First-principles data

## La2Ni3 in Cmce, orthorhombic
PET-OMat-S (machine-learned potential) results
volume: 19.2 Å³ per atom
expt.: volume = 19.68 Å³/atom (diffraction)

## Ca2Cu4PSi3 in P4mm, tetragonal, neutral Cu on the Si site (site 3 of 3), calculated in a cell of 40 atoms
DFT (r2SCAN) results
near-Fermi-level density of states (DOS, window half-width ≈ 0.4 eV): 0.265 states/eV per atom

## Be2CsI5 in C2, monoclinic, S atom occupying an I lattice site (site 1 of 3), sublattice concentration 1/20
DFT (r2SCAN) results
total spin magnetic moment of the cell: 1 Bohr magnetons
maximum spin magnetic moment on a single atom: 0.397 Bohr magnetons

## BaGe3Mg4 in P4/mmm, tetragonal, neutral Mg on the Ge site (8-fold site), 32 atoms per supercell, pure elements as reference
DFT-LDA results
remark: doubtful: it includes the strain energy of another functional's geometry
formation energy: 2.11 eV

## NbW3 in P4_2/mmc, tetragonal
r2SCAN+rVV10 results
near-Fermi-level density of states (DOS, window half-width ≈ 0.4 eV): 0.613 states/eV per atom

## Au2AgZn in P4/mmm, (110) surface, 8.5 Å film
SCAN+rVV10 results
remark: doubtful: it includes the strain energy of another functional's geometry
surface energy γ: 1.20 J m⁻²

## N6TiZr5 in P-3m1, trigonal, neutral interstitial O, calculated in a cell of 36 atoms
DFT (PBEsol) results
near-Fermi-level density of states (DOS, window half-width ≈ 0.4 eV): 0.312 states/eV per atom

## AgAu3 in I4/mmm, tetragonal, (100)-oriented surface, film thickness 4.1 Å
PET-MAD-S 1.6 (machine-learned potential) results
surface energy γ: 1.04 J m⁻²

## Al2NiO4 in I4_1/amd, tetragonal, Li atom occupying a Ni lattice site, sublattice concentration 1/4
DFT (PBEsol) results
cell length a: 5.681 Å
c-axis lattice parameter: 8.059 Å
average distance from the dopant site to its 4 nearest neighbors: 1.941 Å
ΔV/V (per-atom volumes): -0.974 %

## MnRh5Cu2 in I4/mmm, neutral Rh-on-Mn antisite, 32-atom cell
AM05 results
near-Fermi-level density of states (DOS, window half-width ≈ 0.4 eV): 1.170 states/eV per atom
spin polarisation of the electronic states near the Fermi level: 16.00 %
total spin magnetic moment of the cell: 5.896 Bohr magnetons
maximum spin magnetic moment on a single atom: 2.747 Bohr magnetons

## AgMg6Pt2 in P-3m1, trigonal, (10-10)-oriented surface, film thickness 4.0 Å
HSE12 results
remark: doubtful
near-Fermi-level density of states (DOS, window half-width ≈ 0.2 eV): 0.337 states/eV per atom

## GeTaTi in I4/mmm, tetragonal, Nb atom occupying a Ta lattice site, sublattice concentration 1/10
SCAN results
remark: doubtful: it includes the strain energy of another functional's geometry
energy of substitution: -0.13 eV

## ordered Si0.5Ge0.5 in P-1, triclinic, neutral Si vacancy (next to 3 Ge and 1 Si), supercell of 32 atoms, under silicon-rich conditions
DFT (PBEsol) results
formation energy: 2.78 eV

## ordered InSe0.5S0.5 in P2/m, monoclinic, (100)-oriented surface, film thickness 18.5 Å
optPBE-vdW results
remark: doubtful: it includes the strain energy of another functional's geometry
surface energy γ: 0.69 J m⁻²

## Ca2Cu4MgSi3 in P-4m2, tetragonal, Sb atom occupying a Si lattice site (4-fold site), sublattice concentration 1/12
hybrid DFT (HSE06) results
near-Fermi-level density of states (DOS, window half-width ≈ 0.4 eV): 0.315 states/eV per atom

## ordered HgSe0.2Te0.8 in I-4, tetragonal, (100)-oriented surface, film thickness 5.1 Å
DFT-LDA results
EA: 3.63 eV

## Sb3Sc2Y3 in P6_3/mcm, hexagonal, La atom occupying an Y lattice site, with 8.33% lanthanum
DFT (r2SCAN) results
near-Fermi-level density of states (DOS, window half-width ≈ 0.4 eV): 0.779 states/eV per atom

## ordered Hf0.6Ti0.4Se1.6Te0.4 in Cm, monoclinic, nanosheet, 2 ML
r2SCAN+D3(BJ) results
near-Fermi-level density of states (DOS, window half-width ≈ 0.2 eV): 0.206 states/eV per atom

## LaScGa6 in P4/mmm, Ge substituting for Ga (next to 8 Ga, 2 La and 2 Sc), 1 in 24
BEEF-vdW results
near-Fermi-level density of states (DOS, window half-width ≈ 0.4 eV): 0.460 states/eV per atom

## SC16 AsGa in Pa-3, cubic, (001)-oriented surface, film thickness 6.9 Å
DFT-LDA results
EA: 4.22 eV
expt.: AsGa (F-43m): electron affinity = 4.07 eV (p-type)

## N4Ti6VZr in Amm2, orthorhombic, neutral N vacancy (next to 5 Ti and 1 V), calculated in a cell of 24 atoms
MS2 results
near-Fermi-level density of states (DOS, window half-width ≈ 0.4 eV): 0.631 states/eV per atom

## ordered Cs0.5K0.5CdSb in P-3m1, trigonal, In atom occupying a Cd lattice site, sublattice concentration 1/8
DFT (PBEsol) results
remark: doubtful: the moment doesn't fit the electron count, so bands are partly filled on this k-mesh
calculated HOMO-LUMO energy gap ΔEHL: 0.000 eV

## SrHfO3 in Cmcm, Er substituting for Sr (8-fold site), 1 in 8
DFT (PBEsol) results
cell length a: 8.065 Å
unit-cell edge length b: 8.160 Å
c-axis lattice parameter: 8.167 Å

## B3Os2 in P6_3/mmc, hexagonal, (10-10)-oriented surface, film thickness 5.1 Å
DFT-LDA results
electron work function: 5.49 eV

## CaBi2SnO6 in R3, neutral He interstitial, 40-atom cell, from the pure elements
hybrid DFT (HSE06) results
formation energy: 0.75 eV

## Ti5CN4 in I4/mmm, (110) surface, 8.4 Å film
DFT (r2SCAN) results
electron work function: 2.94 eV

## Mg2O3Zn in I4/mmm, tetragonal, P atom occupying an O lattice site (next to 2 Mg and 4 Zn), sublattice concentration 1/15
DFT (PBEsol) results
energy of substitution: 6.85 eV

## IrSn4, film with its surfaces parallel to the (100) planes, approximately 13 Å thick
DFT (PBEsol) results
cell length a: 5.669 Å
unit-cell edge length b: 6.334 Å
mean nearest-neighbour distance: 2.668 Å
vertical distance between the top and bottom atoms: 11.87 Å

## HfNi2Si2 in I4/mmm, tetragonal, Mn atom occupying a Si lattice site, sublattice concentration 1/10
DFT (r2SCAN) results
near-Fermi-level density of states (DOS, window half-width ≈ 0.4 eV): 0.575 states/eV per atom
spin polarisation of the electronic states near the Fermi level: -0.31 %
total spin magnetic moment of the cell: 3.838 Bohr magnetons
maximum spin magnetic moment on a single atom: 3.396 Bohr magnetons

## Ti2Te3 in C2/m, (100) surface, 6.0 Å film
DFT (r2SCAN) results
ionization potential (IP): 4.55 eV

## ReTe2 in P-1, triclinic, nanosheet, 2 ML
r2SCAN+D3(BJ) results
average electron effective mass: 0.82 m_e

## HfTi2C2N in P3m1
HSE03+SOC results
calculated energy gap: 0.00 eV